Simulation summary

Calculations on CaMgAu2Sn (I-4m2) (on the lattice of SrMgAu2Sn) with HISS yield a computed electronic band gap of 0.00 eV.
With GGA-PBEsol, we obtain for orthorhombic TaWB (Cmcm, orthorhombic) a computed electronic band gap of 0.00 eV.
With DD-RSH-CAM, we obtain for trigonal MgSnF6 (P312, trigonal) a computed electronic band gap of 12.21 eV.
With HSE, we obtain for monoclinic Cd2Sn2PSb3 (C2, monoclinic) a computed electronic band gap of 0.30 eV.
With HSE, we obtain for beta-SrCN2 (+5.4% shear strain between [11-20] and [0001]) a computed electronic band gap of 4.40 eV.
With HSE, we obtain for bronze-phase TiO2 (+0.5% uniaxial strain along [001]) a computed electronic band gap of 4.37 eV. As measured, TiO2 (TiO2 (B), C2/m) has a band gap of 3.0 eV (n-type).
Calculations on trigonal MgCa2F6 (P-31m, trigonal) (+3% uniaxial strain along [0001], other dimensions held) with N12-SX yield a computed electronic band gap of 9.19 eV.
Calculations on orthorhombic Sc4MoWN8 (F222, orthorhombic) with HSE yield a computed electronic band gap of 1.64 eV.
With HSE, we obtain for TaVIr6Al4 (I4/mmm) (+2.4% uniaxial strain along [001]) a computed electronic band gap of 0.00 eV.
With HSE, we obtain for wurtzite BeS (P6_3mc, hexagonal) (at 16 GPa) a computed electronic band gap of 4.13 eV. Experimentally, BeS (F-43m) at ambient pressure has a band gap of 5.5 eV.
Calculations on tetragonal NdNiSi3 (I4mm, tetragonal) with PBEsol+SOC yield a computed electronic band gap of 0.00 eV.
Calculations on M'-YTaO4 (P2/c, monoclinic) (+2% biaxial strain in the (100) plane, other dimensions held) with CAM-B3LYP yield a computed electronic band gap of 8.92 eV. As measured, YTaO4 (P2/c) has an optical gap of 5.1 eV (at an unstated temperature, from absorption and luminescence, on a powder).